DFT results

formula  symmetry  method  result  expt.
L12 Ni₃Fe  -  RPBE  spin moment of Fe 2.98 μB; spin moment of Ni 0.70 μB  ordered moment = 2.97 μB (Cu3Au type (L1_2), for Fe, 298 K, neutron diffraction and magnetization), ordered moment = 0.62 μB (for Ni, neutron diffraction)
monoclinic TaCl₅  C2/m  hybrid DFT (HSE06)  lattice constant a 20.394 Å; lattice constant b 18.957 Å; lattice constant c 6.588 Å; cell angle β 91.14 degrees  -